DFT results

Compound	Symmetry	Case	experimental value	Method	Remark	Highest-frequency Γ mode without LO–TO splitting [1/cm]
ZnTe	F-43m	uniaxial ε_[001] = +1.6%, ε_⊥ = 0	unstrained ZnTe (zinc blende, F-43m): highest zone-centre phonon = 177 cm⁻¹ (single crystal, 300 K, off-resonance Raman)	DFT-PBE	without LO-TO splitting	164
WSTe	P-3m1	biaxially strained by -2.25% in the (0001) plane	-	DFT (LDA)	without LO-TO splitting	414